Computed values

At the PBE level, rutile tin(IV) oxide ((001) biaxial strain, ε_∥ = +3%, ε_⊥ = 0) shows a mean distance to the nearest neighbour of 2.104 Å, a shortest distance from O to its first shell of neighbours of 2.104 Å and a longest distance from O to its first shell of neighbours of 2.166 Å. At the LDA level, TiFeLa2O6 in P4/mmm, No. 123 (remark: doubtful) shows a net magnetic moment of 0.30 μB per atom. At the r2SCAN level, AuW in Pm-3m, No. 221 (remark: without LO-TO splitting) shows a highest zone-center phonon frequency of 95 cm⁻¹. According to PBE, In3Sb2As in P3m1, No. 156 ([0001]–[11-20] shear strain: +2.25%) has an energy relative to the unstrained cell of 0.969 meV/atom and a shear stress of 0.403 GPa. According to r2SCAN, B3 magnesium monosulfide has a hole mass (harmonic mean over directions) of 0.731 m_e. According to PBEsol, InMgGaO4 in R3m, No. 160 has a computed smallest direct gap of 2.210 eV. At the PBEsol+D3(BJ) level, Au2LiCsCl6 in I-4m2, No. 119 shows a volume of 26.6 Å³ per atom. According to PBE, AlIn3P2As2 in R3m, No. 160 (uniaxial strain ∥ [1-100]: +1.5%, transverse dimensions constant) (remark: doubtful: the gap is so narrow that the bands may be inverted) has a mean electron effective mass of 0.03 electron masses. At the PBE level, PtZrPb3O7 in I4mm, No. 107 (remark: doubtful) shows a density of states within about 0.4 eV of the Fermi level of 0.128 states/eV per atom. At the PBEsol level, NiPdPt2Si4 in Pm, No. 6 (+1% biaxial strain parallel to (100)) shows a volume of 14.2 Å³ per atom. At the MACE-MPA-0 (machine-learned potential) level, MgSc2ZrO6 in P21/c shows a volume of 11.4 Å³ per atom. According to HSE06, In2PSb in R3m, No. 160 has a computed band gap of 0.00 eV. At the GLLB-SC level, an atomically thin sheet of Mo3WO12 shows a hole mass (harmonic mean over directions) of 1.389 m_e. At the PBEsol level, InBPAs in P222_1, No. 17 shows an energy relative to the Pm order of -4.166 meV/atom. According to PET-OMat-S (machine-learned potential), NbTaV2O8 in Imm2, No. 44 (uniaxial strain ∥ [010]: -2.4%, transverse dimensions constant) has an energy relative to the unstrained cell of 9.324 meV/atom and a uniaxial stress, positive in tension of -11.04 GPa. According to r2SCAN, ThCr2Si2-type Pd2LaAs2 ((001) biaxial strain, ε_∥ = +4.5%, ε_⊥ = 0) has a density of states within about 0.2 eV of the Fermi level of 0.335 states/eV per atom, an energy relative to the unstrained cell of 51.75 meV/atom and a mean in-plane stress, positive in tension of 8.463 GPa. At the SCAN level, potassium iodide in Fm-3m, No. 225 (4 GPa) shows a computed band gap of 4.95 eV. Experiment gives KI (rocksalt, Fm-3m) at ambient pressure a band gap of 6.3 eV (80 K, direct, Γ15(3/2)-Γ1 interband threshold, optical absorption). According to PBEsol, HfNbCN in P3m1 has a volume of 11.5 Å³ per atom. At the LAK level, PbCdSSe in R3m (+1.5% biaxial strain in the (0001) plane) shows a hole mass (harmonic mean over directions) of 0.607 m_e. At the PBE level, an atomically thin sheet of plumbous chloride shows an electron affinity of 4.27 eV. At the PBE level, ZnMg2O3 in P-3m1, No. 164 (-1.2% uniaxial strain parallel to [0001]) shows a computed band gap of 2.97 eV. According to SevenNet-l3i5 (machine-learned potential), wurtzite indium mononitride has a lowest optical phonon at the zone centre (negative if imaginary) of 85.50 cm⁻¹. According to PBE, In2Ga2AlP5 in R3m has a formation energy of -0.36 eV per atom. At the MACE-MPA-0 (machine-learned potential) level, Zr3HfO8 in C222, No. 21 shows a shear modulus (Hill average) of 34.99 GPa, a Young's modulus (Hill average) of 97.69 GPa, a Poisson's ratio (Hill average) of 0.396, a longitudinal speed of sound in a polycrystal of 6.120 km/s, a transverse speed of sound in a polycrystal of 2.541 km/s and an elastic Debye temperature of 348.5 K. According to MACE-MPA-0 (machine-learned potential), Al2AgCo in P4mm, No. 99 has a lowest optical phonon at the zone centre (negative if imaginary) of 120.1 cm⁻¹. At the PET-OMat-S (machine-learned potential) level, Th5Sn3 in P63/mcm shows a volume of 31.3 Å³ per atom. In experiments on Th5Sn3 (P63/mcm), the volume is 30.53 Å³/atom (diffraction). According to MACE-MPA-0 (machine-learned potential), chalcopyrite CuGaSe2 in I-42d (-1% uniaxial strain along [110]) has an energy relative to the unstrained cell of 0.508 meV/atom and a uniaxial stress, positive in tension of -0.720 GPa. At the MACE-MPA-0 (machine-learned potential) level, Ni2MnCo2Fe5 in P4/mmm, No. 123 shows a formation energy of 0.03 eV per atom. At the LDA level, SnGeSiN4 in P21/m (-2% biaxial strain in the (001) plane) shows a lattice constant a of 7.927 Å, a lattice constant b of 3.039 Å, a lattice constant c of 8.275 Å, a density of 5.228 g/cm³, a mean distance to the nearest neighbour of 1.789 Å and a shortest distance from Sn to its first shell of neighbours of 1.971 Å. According to MACE-MPA-0 (machine-learned potential), AlGaCr6 in Pm-3, No. 200 has a volume of 12.3 Å³ per atom. According to PBEsol, Sn3ZrSe8 in R-3m, No. 166 has a density of 5.704 g/cm³, a mean distance to the nearest neighbour of 2.702 Å, a lattice constant a of 7.652 Å, a lattice constant c of 18.59 Å and a mean distance from the Se site to its 3 nearest neighbours of 2.715 Å. At the PBEsol level, CoSb6Te2 in P-62m shows a formation energy of 0.13 eV per atom.